Computed values

In the lab, Al2O3 (R-3c) shows a static permittivity of 9.8 (corundum, substrate ceramic). r²SCAN+D4 gives α-alumina a static relative permittivity of 10. In the lab, GaSn0.5Ge0.5S3 (Fdd2) shows a = 7.229, b = 45.366, c = 11.607 Å (298 K, diffraction, on the paper's own axes). r²SCAN predicts that orthorhombic ordered GaSn0.5Ge0.5S3 (Fdd2, #43) has a lattice parameter a of 7.233 Å and a c lattice constant of 11.844 Å. r²SCAN0 predicts that cubic Ba4Ag3Ge20 (Pm-3n, #223) has a ΔEf of -0.3 eV/atom. r²SCANh predicts that trigonal rubidium iron molybdate (RbFeMo2O8) (P-3m1, #164) has an atomic volume of 17 A^3/atom. In experiments on HgGa2Se4 (I-4), the band gap is 1.95 eV (defect chalcopyrite, 298 K). HSE06, corrected for spin-orbit coupling predicts that defect chalcopyrite mercury gallium selenide has a calculated band gap of 1.7 eV. As measured, Lu5Si3 (P63/mcm) has a = 8.21 Å. PBE0 predicts that hexagonal Lu5Si3 (P63/mcm, #193) has a lattice parameter a of 8.226 Å and a c lattice constant of 6.168 Å. Experiment gives AlP (F-43m) a = 5.451 Å (cubic). MS2 gives zinc-blende AlP (F-43m) a lattice parameter a of 5.470 Å. HSE predicts that hexagonal yttrium indium oxide (YInO3) (P63cm, #185) (remark: of the electrons alone, at long wavelengths) has a refr. index of 1.95 and a Δn of 0.0268. Experimentally, NaBH4 (Fm-3m) has a formation enthalpy of -188.6 kJ/mol (298 K). LAK predicts that NaBH4 (P42/nmc) has a ΔEf of -0.4 eV/atom. B3LYP predicts that corundum-type Mg4Nb2O9 has an electronic contribution to the dielectric constant of 3.63. BEEF-vdW gives tetragonal dimolybdenum nitride a spin magnetic moment of Mo of 0.00 Bohr magnetons. HSEsol predicts that monoclinic nickel phosphorus trisulfide (NiPS3) (C2/m, #12) has an atomic volume of 19 A^3/atom.